First-principles data

## RuCo (Cm, No. 8)
DFT-PBEsol results
energy of formation: 0.16 eV/atom

## CuCo2Ge2 (Pmma, No. 51)
DFT-PBE results
density of states within about 0.2 eV of the Fermi level: 0.579 states/eV per atom
spin polarisation near the Fermi level: -10.75 %
largest spin moment on one atom: 0.387 μB

## CdPbSSe (R3m, No. 160)
DFT-PBE results
volume: 32.3 Å³/atom

## hexagonal diamond Sn (P6_3/mmc, No. 194)
DFT (LDA) results
volume: 34.3 Å³/atom
experimental value: Sn (I41/amd): volume 27.05 Å³/atom (diffraction)

## LiAg2 (P2/m, No. 10)
DFT (LDA) results
bulk modulus: 66 GPa

## ordered W0.5Mo0.5 (Cmmm, No. 65), +4.5% biaxial strain in the (010) plane
DFT (LDA) results
density of states within about 0.2 eV of the Fermi level: 0.584 states/eV per atom
mean Fermi velocity: 7.645 10⁵ m/s
energy relative to the unstrained cell: 89.03 meV/atom
mean in-plane stress, positive in tension: 19.01 GPa

## ordered Ge0.375Si0.625 (Cm, No. 8), +1.5% uniaxial strain along [100]
PET-OMat-S (machine-learned potential) results
lowest optical phonon at the zone centre (negative if imaginary): 79.14 cm⁻¹

## WNb2 (P-3m1, No. 164), +1% biaxial strain in the (0001) plane, other dimensions held
PET-OMAD-S (machine-learned potential) results
lowest optical phonon at the zone centre (negative if imaginary): 124.2 cm⁻¹